{"formula": "CsRb₂MgBr₅", "sg": "#71", "case": "biaxial ε∥ = -0.75%, (100) plane", "xc": "DFT (r2SCAN)", "d_max from Cs to its first coordination shell [Å]": 3.941, "perpendicular strain ε⊥ along the (100) normal [%]": 0.415}
{"formula": "LaLuNb2O8", "sg": "Cm", "case": "+2% biaxial strain in the (001) plane, other dimensions held", "xc": "hybrid DFT (HSE06)", "calculated Eg [eV]": 4.22}
{"formula": "YFeB₂O₆", "sg": "#148", "xc": "DFT (PBEsol)", "remark": "not the ground state", "V/N [Å3/atom]": 10.3}
{"formula": "LiSrP", "sg": "#129", "xc": "DFT (PBEsol)", "remark": "without LO-TO splitting", "highest Γ-point phonon frequency [cm⁻¹]": 414}
{"formula": "W₃MoS₃Se₅", "sg": "#156", "case": "P = 3 GPa", "xc": "r²SCAN+D3(BJ)", "change in cell volume [%]": -5.131}
{"formula": "NaZr₂BiTe₂", "sg": "#166", "case": "P = 3 GPa", "xc": "DFT (r2SCAN)", "change in cell volume [%]": -5.375}
{"formula": "In2GaAl2N5", "sg": "R3m", "case": "+2% uniaxial strain along [1-100]", "xc": "r²SCAN+SOC", "calculated minimum direct band gap [eV]": 1.145}
{"formula": "ScAlO₃", "sg": "#161", "xc": "DFT (r2SCAN)", "ε∞ (isotropic average)": 3.906, "mean long-wavelength refractive index": 1.976, "birefringence Δn (ne − no)": -0.059}
{"formula": "Ti₂AuH₂", "sg": "#139", "xc": "r²SCAN+rVV10", "DOS within ~0.2 eV of EF [states/eV per atom]": 0.834}
{"formula": "BeMgZn₂Te₄", "sg": "#111", "xc": "hybrid DFT (HSE06)", "formation energy from the elements [eV per atom]": -0.65}
{"formula": "Pt₄Pd₃In", "sg": "#139", "case": "lattice parameters set to Pt₄Pd₃Al values", "xc": "SevenNet-0 (machine-learned potential)", "remark": "without LO-TO splitting", "highest Γ-point phonon frequency [cm⁻¹]": 171}
{"formula": "InAl3As3P", "sg": "P3m1", "xc": "DFT (PBEsol)", "min. optical phonon freq. at Γ (imag. as negative) [cm⁻¹]": 42.42, "Tr(κL)/3 at 300 K [W/(m K)]": 17.69, "κph(300 K) perpendicular to the c axis [W/(m K)]": 21.68, "κL along the c axis at 300 K [W/(m K)]": 9.697, "lattice thermal conductivity (κxx + κyy + κzz)/3 at 300 K with one isotope per element [W/(m K)]": 17.70}
{"formula": "pyrite-type PbO₂", "sg": "#205", "xc": "SG4", "V/N [Å3/atom]": 13.0, "lab value": "PbO2 (P42/mnm): volume = 13.88 Å³/atom (diffraction)"}
{"formula": "MgCu₂Ga₂S₅", "sg": "#8", "xc": "PET-OMat-S (machine-learned potential)", "θD^el [K]": 342.6}
{"formula": "HfTeH₂", "sg": "#107", "xc": "DFT (r2SCAN)", "harmonic average of the effective mass of holes over crystal directions [m_0]": 0.495}
{"formula": "TiZrGe₂Si₂", "sg": "#22", "xc": "hybrid DFT (HSE06)", "V/N [Å3/atom]": 16.0}
{"formula": "SnPtSSe3", "sg": "P3m1", "xc": "r²SCAN+D3(BJ)", "calculated minimum direct band gap [eV]": 1.353}
{"formula": "Ti₄IrAu", "sg": "#123", "xc": "DFT (r2SCAN)", "min. optical phonon freq. at Γ (imag. as negative) [cm⁻¹]": 71.26}
{"formula": "TiPdPtTe3Se3", "sg": "R3", "xc": "r²SCAN+rVV10", "Γ-point frequency of the computational cell's topmost phonon branch [cm⁻¹]": 264.1}
{"formula": "Ba₂HfO₄", "sg": "#139", "case": "lattice parameters set to Ba₂GeO₄ values", "xc": "DFT (PBEsol)", "calculated minimum direct band gap [eV]": 3.391}
{"formula": "CsPdBr₃", "sg": "#12", "case": "biaxial ε∥ = +1.5%, (100) plane", "xc": "r²SCAN+D3(BJ)-ATM", "static εr": 5.9}
{"formula": "Ti₂Mn₃Fe", "sg": "#166", "xc": "SevenNet-0 (machine-learned potential)", "bulk modulus K [GPa]": 168}
{"formula": "KHgInBr₆", "sg": "#149", "xc": "rVV10", "remark": "doubtful: it includes the strain energy of another functional's geometry", "formation energy from the elements [eV per atom]": -1.13}
{"formula": "Si₂CGe", "sg": "#160", "xc": "DFT (r2SCAN)", "formation energy from the elements [eV per atom]": 0.31}